Calculated properties

At the r²SCAN level, orthorhombic In2Al2N3P (space group Pmm2) (+2.25% (001) biaxial strain) shows a volume per atom of 15.1 Å³ per atom.
At the optB88-vdW level, Bi2Pd (space group I4/mmm) (-3.6% uniaxial strain along [110]) shows a density of states within about 0.2 eV of the Fermi energy of 0.429 states/eV per atom, an average electron speed at the Fermi level of 8.371 10⁵ m/s and a uniaxial normal stress (compression negative) of -1.633 GPa.
According to rSCAN, orthorhombic MoAl (space group Cmmm) (uniaxial strain ∥ [100]: +4.5%) has a density of states within about 0.2 eV of the Fermi energy of 0.593 states/eV per atom.
According to LDA, cubic Ba4HfZr3O12 (space group Im-3m) has a volume per atom of 14.3 Å³ per atom.
Experiment gives NaNbO3 (orthorhombic, Pbcm) a density of 4.55 g/cm³. At the PBEsol level, T1-phase NaNbO3 shows a crystal density of 4.624 g/cm^3, an avg. NN distance r_NN of 2.074 Å, a lattice constant a of 7.721 Å, a lattice parameter b of 7.806 Å, a unit-cell edge length c of 7.812 Å and a mean radius of the first coordination shell around the sodium site of 2.596 Å.
At the PBEsol level, Ti2CSi (space group R-3m) (+1.6% biaxial strain in the (0001) plane, other dimensions held) shows a density of states within about 0.2 eV of the Fermi energy of 0.493 states/eV per atom, an average electron speed at the Fermi level of 3.984 10⁵ m/s, a total energy per atom referenced to zero strain of 6.460 meV atom⁻¹ and an average in-plane stress (tensile positive) of 5.884 GPa.
At the LDA level, MoSiC2 (space group P3m1) (+3% uniaxial strain along [0001]) shows a density of states within about 0.2 eV of the Fermi energy of 0.291 states/eV per atom, an average electron speed at the Fermi level of 3.869 10⁵ m/s, a total energy per atom referenced to zero strain of 11.97 meV atom⁻¹ and a uniaxial normal stress (compression negative) of 11.80 GPa.
At the PBE level, InGaSc2N4 (space group R3m) (-1.5% biaxial strain in the (0001) plane) shows a calculated minimum direct energy gap of 1.250 eV.
At the HSE06@PBE level, cubic Mg3NF3 (space group Pm-3m) shows a calculated minimum direct energy gap of 5.204 eV.
At the GW (G0W0 from PBE) level, Zn2SSe (space group P-4m2) (-1.5% uniaxial strain along [100]) shows a calculated minimum direct energy gap of 2.609 eV.
In the lab, TiO2 (TiO2(B)) shows a band gap of 3.0 eV (n-type). According to HSE06, cubic TiO2 (space group Fd-3m) has a calculated E_g of 4.75 eV.
At the PET-OMat-S (machine-learned potential) level, orthorhombic W3Re (space group Immm) shows a lowest q = 0 optical phonon frequency ν_opt (minus sign if imaginary) of 79.40 cm^-1.
At the PBEsol level, cubic Ni2GeO4 (space group Fd-3m) (-1.6% (001) biaxial strain) (remark: doubtful) shows a CBM effective mass of 0.80 m₀.
When ScAl3 (Pm-3m) is measured, the Poisson's ratio is 0.201. At the PBE level, L12 ScAl3 (space group Pm-3m) shows an elastic tensor component C44 of 69.54 GPa, a VRH Poisson's ratio of 0.189, a speed of sound (longitudinal, polycrystalline) of 7.673 km s⁻¹, a polycrystalline transverse sound velocity of 4.754 km s⁻¹ and a θ_D from the mean sound velocity of 603.4 K.
At the LAK level, L12 Pt3Sn shows a density of states within about 0.2 eV of the Fermi energy of 0.272 states/eV per atom and an average electron speed at the Fermi level of 3.097 10⁵ m/s.
At the PBE level, zinc-blende CdTe (space group F-43m) (+2% (111) biaxial strain) shows a total energy per atom referenced to zero strain of 5.339 meV atom⁻¹ and an average in-plane stress (tensile positive) of 1.250 GPa.
At the PBE level, tetragonal Pb3ZrTi2O9 (space group P4mm) shows a lowest q = 0 optical phonon frequency ν_opt (minus sign if imaginary) of 28.33 cm^-1.
According to PBEsol, tetragonal Ba2Co2OS2F2 (space group I4/mmm) has a volume per atom of 16.8 Å³ per atom.
According to r²SCAN, orthorhombic ordered AgSn0.5Si0.5 (space group Pmn21) has a density of states within about 0.2 eV of the Fermi energy of 0.365 states/eV per atom.
At the r²SCAN+rVV10 level, rhombohedral ordered AlP0.4As0.6 (space group R3m) shows a calculated E_g of 1.69 eV.
At the PBEsol level, rock-salt SiC (space group Fm-3m) (+1.2% uniaxial strain along [111]) shows a density of states within about 0.2 eV of the Fermi energy of 0.155 states/eV per atom, an average electron speed at the Fermi level of 5.142 10⁵ m/s, a total energy per atom referenced to zero strain of 2.694 meV atom⁻¹ and a uniaxial normal stress (compression negative) of 8.077 GPa.
At the PBE level, orthorhombic Ga4TeSeS2 (space group Fmm2) (remark: doubtful: the gap is so narrow that the bands may be crossed or inverted) shows a calculated E_g of 0.09 eV.
According to LDA, hexagonal TlBi2 (space group P6/mmm) has an elastic tensor component C13 of 20.84 GPa, an elastic tensor component C33 of 98.07 GPa, an elastic tensor component C44 of 11.48 GPa, a VRH Poisson's ratio of 0.385, a speed of sound (longitudinal, polycrystalline) of 2.428 km s⁻¹ and a polycrystalline transverse sound velocity of 1.050 km s⁻¹.
At the GFN1-xTB (tight binding) level, SiGe7 (space group P-43m) (-0.8% biaxial strain in the (111) plane) shows a volume per atom of 23.8 Å³ per atom.
Experimentally, KMnF3 (perovskite, Pm-3m) has an ordered moment of 5.1 μB (for Mn, neutron diffraction). At the PBEsol level, cubic perovskite KMnF3 (space group Pm-3m) (ferromagnetic (111) planes stacked antiferromagnetically) shows a largest atomic spin magnetic moment of 4.070 Bohr magnetons and a total energy relative to the ferromagnetically initialized calculation of -87.38 meV per Mn atom.
According to PBEsol, orthorhombic VTi2NbSi8 (space group Amm2) (fixed HfTi2NbSi8 cell) has an avg. NN distance r_NN of 2.508 Å and a ⟨d⟩ from the V site to its 10 NNs of 2.666 Å.
At the r²SCAN+SOC level, rhombohedral InGaAsSb (space group R3m) shows an elastic tensor component C44 of 27.01 GPa, a VRH Poisson's ratio of 0.260, a Vickers hardness H_V from an empirical formula of 4.716 GPa, a speed of sound (longitudinal, polycrystalline) of 4.179 km s⁻¹, a polycrystalline transverse sound velocity of 2.379 km s⁻¹ and a θ_D from the mean sound velocity of 257.2 K.
According to WC, tetragonal SnSF2 (space group P4/mmm) has a density of states within about 0.2 eV of the Fermi energy of 0.859 states/eV per atom and an average electron speed at the Fermi level of 1.698 10⁵ m/s.
According to r²SCAN, ScGaAl2N4 (space group P4/mmm) (remark: doubtful) has an average high-frequency dielectric constant of 6.740 and a polarization-averaged long-wavelength refractive index of 2.596.
According to revTPSS, trigonal LaScO3 (space group P3m1) (remark: doubtful: it includes the strain energy of another functional's geometry) has a formation energy from the elements of -3.35 eV per atom.
According to MACE-MPA-0 (machine-learned potential), tetragonal Ge2ZrTiO6 (space group P4mm) has a lowest q = 0 optical phonon frequency ν_opt (minus sign if imaginary) of -173.5 cm^-1.
According to PET-OMAD-S (machine-learned potential), hexagonal ordered Y5Ge1.5Si1.5 (space group P-62m) (uniaxial strain ∥ [0001]: -1.5%) has a volume per atom of 23.8 Å³ per atom.